B2 NiAl, biaxially strained by -3% in the (110) plane, cell otherwise fixed by PBEsol => average DOS within approximately ±0.2 eV of the Fermi level 0.391 states/eV per atom, average Fermi velocity 7.259 10⁵ m/s, strain energy per atom 31.28 meV/atom, average in-plane stress (σ_xx + σ_yy)/2 (tensile > 0) -15.19 GPa
hexagonal ordered Pd2Ge0.5Si0.5 [P-6m2] by PBE => average DOS within approximately ±0.2 eV of the Fermi level 0.509 states/eV per atom
monoclinic Y2AlBN4 [Cm] by PBE => mean Y-site bond distance (CN = 4) 2.293 Å
orthorhombic HfV3O8 [Immm] by MACE-MPA-0 (machine-learned potential) => V/N 11.0 Å³ per atom
tetragonal ordered Cd0.5Zn0.5S [P-4m2], under uniaxial strain of -4.5% in the [100] direction by MACE-MPA-0 (machine-learned potential) => lowest optical-branch frequency at the BZ center (negative for an imaginary mode) 64.07 1/cm
trigonal LaYO3 [P3m1] by PBE => static k value 24.3; vs experiment: LaYO3 (Pnma): static permittivity 29 (film, La2O3 and Y2O3 combined 1:1)
Sn3S2Se4, sheet, both in-plane lattice constants changed by -0.8% by PBEsol (remark: doubtful) => conduction-band effective mass 0.32 m_0
monoclinic KH2PO3Te [Cm], under uniaxial strain of +2.4% in the [010] direction by PBEsol (remark: doubtful) => directional harmonic mean hole mass ⟨1/m_h*⟩⁻¹ 1.488 m_0
monoclinic Ru5Ni2Pt [Pm], under an applied pressure of 6 GPa by PW91 => average DOS within approximately ±0.2 eV of the Fermi level 1.281 states/eV per atom
CuPt-ordered Ga0.5Al0.5As [R3m], uniaxially strained by +3.6% along [0001], zero transverse strain by PBE => strain energy per atom 11.75 meV/atom, uniaxial stress σ (positive in tension) 4.383 GPa
tetragonal Pb2ZrTiO6 [P4/mmm], optimization started from an orthorhombic Pmmm cell by SevenNet-l3i5 (machine-learned potential) => E_f -2.32 eV/atom
CoNiGe2 [Pmn21], +6.75% shear strain between [001] and [010] by rSCAN => average DOS within approximately ±0.2 eV of the Fermi level 0.329 states/eV per atom
Ag3As [P63/mmc] by rSCAN => calculated band-gap energy 0.00 eV
cubic ordered Al0.75In0.25P [P-43m] by HSE06@PBE => calculated band-gap energy 2.41 eV
tetragonal NaMnAs [P4/nmm], under biaxial strain of -1.2% in the (110) plane by MACE-MPA-0+D3(BJ) (machine-learned potential) => strain energy per atom 1.594 meV/atom, average in-plane stress (σ_xx + σ_yy)/2 (tensile > 0) -1.239 GPa
monoclinic HfTaMoSi6 [P2], under biaxial strain of +3.6% in the (100) plane by PBEsol => maximum first-shell bond length around hafnium 2.889 Å, strain along the (100) plane normal -1.461 %
orthorhombic SnGe2SiO8 [Cmm2] by PBEsol => E_f -1.94 eV/atom
trigonal Sn2Mo2SSe7 [P3m1] by LDA => E_f -0.33 eV/atom
Mn5Ga3Al2 [C2/m], no spin by LDA (VWN) (remark: doubtful: it includes the strain energy of another functional's geometry) => energy referenced to the solution from a ferromagnetic initial guess 209.0 meV per Mn atom
zinc-blende AlP [F-43m], +0.8% biaxial strain in the (110) plane by MACE-MPA-0 (machine-learned potential) => strain energy per atom 1.522 meV/atom, average in-plane stress (σ_xx + σ_yy)/2 (tensile > 0) 1.472 GPa
orthorhombic In2AlAs2Sb [Imm2] by r²SCAN (remark: without LO-TO splitting) => highest optical phonon frequency at Γ 334 1/cm
orthorhombic ordered Ge0.5Si0.5O2 [C2221], under biaxial strain of -0.5% in the (010) plane by LDA => strain energy per atom 0.103 meV/atom, average in-plane stress (σ_xx + σ_yy)/2 (tensile > 0) -0.245 GPa
trigonal NbS2 [P-3m1] by PBE+D3(BJ) => V/N 18.2 Å³ per atom
orthorhombic TiPtSi [Pnma] by PBEsol => cell length a 6.302 Å, lattice parameter b 3.780 Å, unit-cell edge length c 7.325 Å, mass density 10.32 g/cm3, mean nearest-neighbour distance 2.462 Å, min. Si–1NN distance 2.382 Å; vs experiment: a = 6.336, b = 3.802, c = 7.337 Å (powder XRD, on the paper's own axes)